When L12 LaPb3 [Pm-3m, cubic] is calculated with PBE (remark: doubtful), the mean Fermi velocity is 4.969 10⁵ m/s.

We ran revPBE on orthorhombic PdNiSi [Amm2, orthorhombic] (remark: doubtful: it includes the strain energy of another functional's geometry) and found that its energy of formation is -0.50 eV/atom.

We ran HSE06@PBE on Li2ZnSnS4 [I-42m] and found that its theoretical smallest direct gap is 2.743 eV. When Li2ZnSnS4 (Pc) is measured, the band gap is 2.87 eV (powder, diffuse reflectance).

We ran PBEsol on PbFCl-type SrFCl ((001) biaxial strain, ε = -1.2%) and found that its static permittivity is 8.3. Measurements on unstrained SrFCl (P4/nmm) find a static permittivity of 8.2 (in the basal plane).

When Zn3SeTe2 [I-4m2] is calculated with PBEsol (remark: doubtful), the static permittivity is 11.4.

We ran PBEsol on orthorhombic ordered Hf0.75Ti0.25O2 [Immm, orthorhombic] ([100] axis strained uniaxially by +1.5%) (remark: doubtful) and found that its mean electron mass is 1.48 m_e.

We ran PBEsol on rhombohedral CdPtAs2 [R3m, rhombohedral] and found that its theoretical band gap is 0.00 eV.

When tetragonal Na2WF4Cl2 [P4/mmm, tetragonal] is calculated with PET-MAD-S 1.6 (machine-learned potential) (remark: doubtful: it relaxed to a cell whose proportions differ from the given one's by over 8%), the volume is 20.2 Å³/atom.

When cubic In [Pm-3m, cubic] (at a pressure of 1 GPa) is calculated with PET-OMAD-S (machine-learned potential), the volume is 26.8 Å³/atom. Experiment gives In (I4/mmm) at ambient pressure a volume of 25.49 Å³/atom (diffraction).

When orthorhombic W2MoSe9 [Cmmm, orthorhombic] is calculated with PET-OMAD-S (machine-learned potential), the bulk modulus is 61 GPa.

We ran PBEsol on HgAlGaS4 [P2] (+4.5% shear strain between [010] and [100]) and found that its energy relative to the unstrained cell is 4.606 meV/atom and its shear stress is 1.479 GPa.

We ran PBE on tetragonal ordered GaP0.4As0.6 [I-4m2, tetragonal] and found that its volume is 22.7 Å³/atom.

We ran PET-OMat-S (machine-learned potential) on cubic PtMn3 [Pm-3m, cubic] (remark: not the ground state; without LO-TO splitting) and found that its top optical phonon is 229 cm-1.

We ran PBEsol on an ultrathin sheet of PtS2 and found that its ionization energy is 6.35 eV.

We ran PET-MAD-S 1.6 (machine-learned potential) on cubic Zn3O4 [Fd-3m, cubic] and found that its volume is 10.5 Å³/atom.

We ran PET-MAD-S 1.6 (machine-learned potential) on monoclinic PtNi3GeSi3 [Pm, monoclinic] ((010) biaxial strain, ε = +4.5%) and found that its volume is 13.4 Å³/atom.

When wurtzite CdS [P6_3mc, hexagonal] is calculated with SevenNet-0+D3(BJ) (machine-learned potential), the shear modulus (Hill average) is 13.19 GPa, the Young's modulus (Hill average) is 36.83 GPa, the elastic constant C11 is 77.74 GPa, the elastic constant C12 is 53.76 GPa, the elastic constant C13 is 45.36 GPa and the elastic constant C33 is 86.99 GPa. In the lab, it shows a shear modulus of 15 GPa, a Young's modulus of 42 GPa (hexagonal, polycrystal, 293 K), a C11 of 81 GPa (wurtzite, single crystal, isothermal, static bending and torsion), a C12 of 53.2 GPa (hexagonal, single crystal, constant electric field), a C13 of 46.2 GPa (single crystal, 298 K) and a C33 of 93.97 GPa (quoted from Bolef et al.).

We ran LDA on hexagonal AlB3As4 [P-6m2, hexagonal] and found that its volume is 20.2 Å³/atom.

We ran PBEsol on β-Ga2O3 [C2/m, monoclinic] and found that its volume is 10.6 Å³/atom. In experiments on it, the volume is 10.44 Å³/atom (273 K, diffraction).

We ran MACE-MPA-0 (machine-learned potential) on KLaNb2O6 [P4/mmm] and found that its bulk modulus is 176 GPa.

We ran PBE on Mo3Ga [Pm-3n] (on the lattice of Mn3Ga) and found that its density of states within about 0.2 eV of the Fermi level is 0.237 states/eV per atom.

When Co2Au2In3Al3 [Pm] (-1.2% biaxial strain in the (001) plane) is calculated with PBE, the volume is 17.9 Å³/atom.

We ran PBE+U on trirutile Cr2TeO6 and found that its net moment is 0.00 μB/atom.

We ran LDA on tetragonal MnFeSe2 [P-4m2, tetragonal] ((001) biaxial strain, ε = -1.2%) and found that its density of states within about 0.2 eV of the Fermi level is 0.876 states/eV per atom, its mean Fermi velocity is 2.184 10⁵ m/s, its spin polarisation near the Fermi level is -25.45 % and its largest spin moment on one atom is 1.101 μB.

When rhombohedral Ni3Ru [R-3m, rhombohedral] is calculated with LDA (remark: doubtful: it includes the strain energy of another functional's geometry), the energy of formation is 0.16 eV/atom.

When tetragonal Al3AsSb2 [I-4m2, tetragonal] is calculated with r2SCAN, the energy of formation is -0.35 eV/atom.

When orthorhombic AgIn2Sn2 [Fmm2, orthorhombic] is calculated with TPSS, the energy of formation is 0.03 eV/atom.

We ran r2SCAN on a sheet of ScTeCl (+3.6% uniaxial strain in its plane, at right angles to a shortest lattice vector) and found that its lowest optical phonon at the zone centre (negative if imaginary) is 30.02 cm⁻¹.

When monoclinic Li4RuIrO6 [C2, monoclinic] ((010) biaxial strain, ε = +0.8%) is calculated with PBE, the lattice constant a is 5.155 Å, the lattice constant b is 8.799 Å, the lattice constant c is 5.222 Å, the density is 6.194 g/cm³, the mean distance to the nearest neighbour is 2.053 Å and the shortest distance from O to its first shell of neighbours is 2.016 Å.

We ran PBE+D3 on trigonal In4TeSeS2 [P3m1, trigonal] (remark: without LO-TO splitting) and found that its top optical phonon is 253 cm-1.

When orthorhombic Li3SbO4 [Pmn2_1, orthorhombic] is calculated with PBEsol, the mean electron mass is 0.52 m_e.

We ran PBE on CsCl-type NbRu and found that its volume is 15.9 Å³/atom. Experimentally, it has a volume of 16.14 Å³/atom (diffraction).